Calculated properties

Calculations on Sc3CoAl3Ge2 (space group P-62m) with r2SCAN meta-GGA yield a calculated band gap of 0.00 eV.
Calculations on KPd3HgS2 (space group R-3m) with r2SCAN meta-GGA yield a calculated band gap of 0.00 eV.
Calculations on K2ZrSnTe5 (space group P-1) with r2SCAN+rVV10 yield a calculated band gap of 0.23 eV.
With HSE06 hybrid DFT, we obtain for Sr2GeSe4 (space group Ama2) a calculated band gap of 2.70 eV. Experiment gives Sr2GeSe4 (Ama2) a band gap of 2.0 eV (optical).
With r2SCAN meta-GGA, we obtain for NaPrNi2O6 (space group R32) (remark: 4f levels left out) a calculated band gap of 0.14 eV.
With HSE06 hybrid DFT, we obtain for Ba(N3)2 (space group P21/m) a calculated band gap of 5.12 eV.
Calculations on PbGe2O5 (space group C2/c) with HSE06 hybrid DFT yield a calculated band gap of 3.69 eV.
Calculations on ordered Ba5Te4I4.5Cl1.5 (space group P4) with HSE06 hybrid DFT yield a calculated band gap of 1.60 eV.
Calculations on Ru2Al2Si (space group I4/mmm) with r2SCAN meta-GGA yield a calculated band gap of 0.00 eV.
With HSE06 hybrid DFT, we obtain for ZnSnS2 (space group P3m1) a calculated band gap of 1.41 eV.
With HSE06 hybrid DFT, we obtain for Ba3ONBr (space group P3m1) a calculated band gap of 1.94 eV.
With DD-r2SCANH with spin-orbit coupling, we obtain for RbTl2Cr3O12 (space group C2/m) a calculated band gap of 3.79 eV.
With HSE06 hybrid DFT, we obtain for LiMn2CuAs2 (space group Ibam) a calculated band gap of 1.10 eV.
Calculations on Si2H2BrCl (space group Pm) (start: r²SCAN) with GW (G0W0@r2SCAN) yield a calculated band gap of 4.60 eV.
With HSE06 hybrid DFT, we obtain for Li2CeBr2Cl4 (space group C2/m) a calculated band gap of 2.28 eV.
Calculations on RbHSeO3 (space group P-1) with HSE06 hybrid DFT yield a calculated band gap of 5.79 eV.
With r2SCAN meta-GGA, we obtain for BaCuAu2Te3 (space group P2_1/m) a calculated band gap of 0.00 eV.
Calculations on CdSiN2 (space group Pmc2_1) with HSE06 hybrid DFT yield a calculated band gap of 2.48 eV.
Calculations on Rb2Mg2Cr3O12 (space group P2_13) with HSE06 hybrid DFT yield a calculated band gap of 4.23 eV.
With DD-r2SCANH with spin-orbit coupling, we obtain for LiBeAs (space group P4/nmm) a calculated band gap of 1.82 eV.
With G0W0 with spin-orbit coupling, we obtain for SrHgTeS (space group Cmc2_1) a calculated band gap of 1.47 eV.
Calculations on Ac2Br3ClF2 (space group P3m1) with HSE06 hybrid DFT yield a calculated band gap of 5.53 eV.
Calculations on NaBaInAs2 (space group C2/m) with HSE06 hybrid DFT yield a calculated band gap of 1.61 eV.
With DD-RSH-CAM with spin-orbit coupling, we obtain for NaLaO2 (space group R-3m) a calculated band gap of 6.86 eV.
Calculations on CuVMoO6 (space group Cm) with HSE06 hybrid DFT yield a calculated band gap of 1.19 eV.
Calculations on TaOI3 (space group C2/m) with r2SCAN+rVV10 yield a calculated band gap of 1.22 eV.
Calculations on hexagonal antiperovskite Ba3BiN with r2SCAN+rVV10 yield a calculated band gap of 1.06 eV.
With DFT (PBE), we obtain for Cu2BeZn (space group P4/mmm) a calculated band gap of 0.00 eV.
Calculations on Rb2GeCl6 (space group Fm-3m) with HSE06 hybrid DFT yield a calculated band gap of 3.26 eV.
Calculations on LiZnBO3 (space group P-1) with HSE06 hybrid DFT yield a calculated band gap of 5.75 eV.
Calculations on Pb2MgTeO6 (space group R-3) with HSE06 hybrid DFT yield a calculated band gap of 4.02 eV.
Calculations on BeP2O4F4 (space group C2) with HSE06 hybrid DFT yield a calculated band gap of 8.32 eV.